NiCoPI (space group P3m1) was studied in GGA-PBE, where its theoretical density equals 5.448 g/cm³, its mean nearest-neighbor separation equals 2.237 Å, its a-axis length equals 3.713 Å, its lattice parameter c equals 7.035 Å and its mean bond length between the I site and its 4 nearest neighbours equals 2.560 Å. Within GGA-PBEsol, L12 GaNi3 is found to have a theoretical density of 9.276 g/cm³, a mean nearest-neighbor separation of 2.496 Å, an a-axis length of 3.530 Å and a mean bond length between the Ga site and its 12 nearest neighbours of 2.496 Å. In experiments on it, a = 3.582 Å (ordered Cu3Au type). SnHg3S4 (space group P4/mmm) was studied in rev-vdW-DF2, where its theoretical density equals 8.079 g/cm³, its mean nearest-neighbor separation equals 2.761 Å, its a-axis length equals 3.936 Å, its lattice parameter c equals 11.26 Å and its mean bond length between the Hg site and its 3 nearest neighbours equals 2.774 Å. Within GGA-PBEsol, Hf2Zr2SnO10 (space group R-3m) is found to have a theoretical density of 8.383 g/cm³, a mean nearest-neighbor separation of 2.185 Å, an a-axis length of 3.559 Å, a lattice parameter c of 44.32 Å and a mean bond length between the Sn site and its 8 nearest neighbours of 2.201 Å. Within GGA-PBEsol, ordered Ir2Si0.5Ge0.5 (space group P-6m2) is found to have a theoretical density of 17.34 g/cm³, a mean nearest-neighbor separation of 2.510 Å, an a-axis length of 4.194 Å, a lattice parameter c of 5.466 Å and an average Ir-site bond length (first coordination sphere) of 2.730 Å. TaNiAgZn (space group P4mm) (at 8 GPa) was studied in GGA-PBEsol, where its theoretical density equals 12.48 g/cm³, its mean nearest-neighbor separation equals 2.527 Å and its mean bond length between the Ni site and its 9 nearest neighbours equals 2.535 Å. NbHfSrBaO6 (space group P4/nmm) was studied in GGA-PBE, where its theoretical density equals 6.997 g/cm³, its mean nearest-neighbor separation equals 2.211 Å, its a-axis length equals 5.835 Å and its lattice parameter c equals 8.257 Å. Zr2Si4C3Ge3 (space group P3m1) was studied in rev-vdW-DF2, where its theoretical density equals 4.616 g/cm³, its mean nearest-neighbor separation equals 2.116 Å, its a-axis length equals 3.365 Å, its lattice parameter c equals 20.12 Å and its average Zr-site bond length (first coordination sphere) equals 2.103 Å. Within GGA-PBE, K2SnF6 (space group P-3m1) is found to have a theoretical density of 3.461 g/cm³, a mean nearest-neighbor separation of 2.192 Å, an a-axis length of 6.004 Å, a lattice parameter c of 4.779 Å and a mean bond length between the K site and its 12 nearest neighbours of 3.005 Å. Within GGA-PBEsol, body-centered cubic gallium (space group Im-3m) is found to have a theoretical density of 6.394 g/cm³, a mean nearest-neighbor separation of 2.865 Å, an a-axis length of 3.308 Å and a min. NN distance for Ga of 2.865 Å. As measured, Ga (face-centred orthorhombic, Cmce) has a density of 5.91 g/cm³ (293 K). Within GGA-PBE, w-boron arsenide is found to have a theoretical density of 5.114 g/cm³, a mean nearest-neighbor separation of 2.079 Å, an a-axis length of 3.387 Å, a lattice parameter c of 5.605 Å and a min. NN distance for B of 2.079 Å. Experiment gives BAs (zincblende, F-43m) a density of 5.22 g/cm³ (300 K). Within GGA-PBE, Cu3LiO8 (space group Amm2) is found to have a theoretical density of 3.901 g/cm³, a mean nearest-neighbor separation of 1.772 Å, an a-axis length of 7.650 Å, a unit-cell edge length b of 3.079 Å, a lattice parameter c of 11.77 Å and a mean bond length between the Li site and its 6 nearest neighbours of 2.155 Å. Within GGA-PBEsol, ordered Nb0.5Ta0.5Si2 (space group Amm2) is found to have a theoretical density of 7.247 g/cm³, a mean nearest-neighbor separation of 2.512 Å, an a-axis length of 3.562 Å, a unit-cell edge length b of 3.531 Å, a lattice parameter c of 14.07 Å and a mean bond length between the Nb site and its 10 nearest neighbours of 2.695 Å. Within PBE+D3(BJ), Sb (space group Cmce) is found to have a theoretical density of 6.808 g/cm³, a mean nearest-neighbor separation of 2.877 Å, an a-axis length of 4.324 Å, a unit-cell edge length b of 11.98 Å, a lattice parameter c of 4.586 Å and a mean bond length between the Sb site and its 3 nearest neighbours of 2.903 Å. In the lab, Sb (Cmce) shows a = 4.3, c = 4.7 Å (film, 2.1 nm, LEED, on the paper's own axes). In the lab, Sb (R-3m) shows a density of 6.69 g/cm³ (300 K). C15 ZrMo2 (space group Fd-3m) (+1.6% uniaxial strain along [110]) was studied in r2SCAN meta-GGA, where its theoretical density equals 8.536 g/cm³, its mean nearest-neighbor separation equals 2.829 Å, its minimum first-shell distance around Zr equals 3.128 Å, its longest center-to-vertex distance in the Zr coordination polyhedron equals 3.315 Å and its average transverse strain equals -0.550 %. Experiment gives unstrained ZrMo2 (C15 Laves, Fd-3m) a density of 8605 kg/m³ (polycrystal, X-ray density). NbPbO3 (space group Pm-3m) was studied in GGA-PBEsol, where its theoretical density equals 8.823 g/cm³, its mean nearest-neighbor separation equals 2.183 Å, its a-axis length equals 4.031 Å and its mean bond length between the Pb site and its 12 nearest neighbours equals 2.851 Å. Within GGA-PBEsol, TiZrBa2O6 (space group P4mm) is found to have a theoretical density of 6.130 g/cm³, a mean nearest-neighbor separation of 2.139 Å, an a-axis length of 5.748 Å, a lattice parameter c of 4.180 Å and a min. NN distance for Ti of 1.809 Å. Within GGA-PBEsol, MnFePdNi9 (space group Amm2) is found to have a theoretical density of 9.383 g/cm³, a mean nearest-neighbor separation of 2.457 Å, an a-axis length of 3.512 Å, a unit-cell edge length b of 5.001 Å, a lattice parameter c of 15.02 Å and a mean bond length between the Pd site and its 12 nearest neighbours of 2.528 Å. rock-salt aluminium phosphide was studied in GGA-PBE, where its theoretical density equals 2.943 g/cm³, its mean nearest-neighbor separation equals 2.538 Å, its a-axis length equals 5.076 Å and its mean bond length between the P site and its 6 nearest neighbours equals 2.538 Å. In the lab, AlP (zincblende, F-43m) shows a density of 2.42 g/cm³ (298 K). Within rVV10, IrOsS4 (space group P2/m) is found to have a theoretical density of 7.710 g/cm³, a mean nearest-neighbor separation of 2.400 Å, an a-axis length of 5.023 Å, a unit-cell edge length b of 3.531 Å, a lattice parameter c of 6.202 Å and a conventional unit cell angle β of 90.10 deg. PbSiGe2 (space group R3m) was studied in GGA-PBE, where its theoretical density equals 5.794 g/cm³, its mean nearest-neighbor separation equals 2.514 Å, its a-axis length equals 4.225 Å, its lattice parameter c equals 21.16 Å and its mean bond length between the Pb site and its 4 nearest neighbours equals 2.716 Å. Within GGA-PBEsol, AlIn5Sb6 (space group Cm) is found to have a theoretical density of 5.472 g/cm³, a mean nearest-neighbor separation of 2.769 Å, an a-axis length of 15.14 Å, a unit-cell edge length b of 4.568 Å, a lattice parameter c of 12.92 Å and a conventional unit cell angle β of 115.2 deg. KTaO3 (space group Pm-3m) was studied in r2SCAN meta-GGA, where its theoretical density equals 7.006 g/cm³, its mean nearest-neighbor separation equals 2.160 Å, its a-axis length equals 3.990 Å and its mean bond length between the K site and its 6 nearest neighbours equals 2.821 Å. Experimentally, it has a density of 7.015 g/cm³ (cubic, single crystal) and a = 3.99 Å (cubic perovskite). Within GGA-PBEsol, PbSi7C4Ge4 (space group P3m1) is found to have a theoretical density of 4.972 g/cm³, a mean nearest-neighbor separation of 2.101 Å, an a-axis length of 3.262 Å and a mean bond length between the Pb site and its 10 nearest neighbours of 3.231 Å. Within DFT-LDA, ScBiAl2O6 (space group I-42m) is found to have a theoretical density of 6.866 g/cm³, a mean nearest-neighbor separation of 1.950 Å, an a-axis length of 5.141 Å, a lattice parameter c of 7.391 Å and a mean bond length between the Bi site and its 8 nearest neighbours of 2.489 Å. Within GGA-PBE, ordered MnS0.5Se0.5 (space group R-3m) (alternating spin-up and spin-down (10-10) planes) is found to have a theoretical density of 5.059 g/cm³ and a mean nearest-neighbor separation of 2.576 Å. Within GGA-PBEsol, nickel (Ni) (space group Im-3m) is found to have a theoretical density of 9.311 g/cm³, a mean nearest-neighbor separation of 2.387 Å, an a-axis length of 2.756 Å and a mean bond length between the Ni site and its 8 nearest neighbours of 2.387 Å. Experiment gives Ni (Fm-3m) a density of 8890 kg/m³ (298 K, 99.6% Ni). Experiment gives Ni (Im-3m) a = 2.82 Å (film, 3.5 nm, grazing-angle XRD). Within GGA-PBEsol, BiTlI4 (space group Cmmm) is found to have a theoretical density of 5.537 g/cm³, a mean nearest-neighbor separation of 3.107 Å, an a-axis length of 10.95 Å, a unit-cell edge length b of 11.16 Å, a lattice parameter c of 4.521 Å and a mean bond length between the Bi site and its 6 nearest neighbours of 3.082 Å. Within GGA-PBE, Hf2CoRu2Si4 (space group Imm2) is found to have a theoretical density of 8.512 g/cm³, a mean nearest-neighbor separation of 2.439 Å, an a-axis length of 4.200 Å, a unit-cell edge length b of 6.552 Å, a lattice parameter c of 10.36 Å and an average Ru-site bond length (first coordination sphere) of 2.625 Å. Within PBE+D3(BJ), VInP2Cl2 (space group Pm) is found to have a theoretical density of 4.071 g/cm³, a mean nearest-neighbor separation of 2.429 Å, an a-axis length of 4.433 Å, a unit-cell edge length b of 3.377 Å, a lattice parameter c of 8.141 Å and a conventional unit cell angle β of 91.89 deg. HfZrSi2O8 (space group Pm) was studied in GGA-PBE, where its theoretical density equals 5.679 g/cm³, its mean nearest-neighbor separation equals 1.747 Å, its a-axis length equals 5.432 Å, its unit-cell edge length b equals 3.628 Å, its lattice parameter c equals 6.885 Å and its conventional unit cell angle β equals 102.1 deg. Within r2SCAN meta-GGA, α-thorium (initial space group I4/mmm) is found to have a theoretical density of 12.04 g/cm³, a mean nearest-neighbor separation of 3.564 Å, an a-axis length of 5.040 Å and a min. NN distance for Th of 3.564 Å. Experimentally, it has a density of 11.72 g/cm³ (given as specific gravity) and a = 5.08 Å (fcc, 298 K).